Calculated properties

Compound & Symmetry & experiment & Theory & Formation enthalpy [eV atom⁻¹] \\
\hline
KTO (KTaO₃) & Pm-3m & formation enthalpy = -1408 kJ/mol (perovskite, powder, calorimetry) & DFT-HSE06 & -2.74 \\
OsTc7N4 & P-3m1 & - & DFT-r2SCAN & -0.15 \\
AlHf₃S₆ & C2/m & - & r²SCAN+rVV10 & -1.56 \\
WMoO₆ & Pc & - & r²SCAN+U & -2.05 \\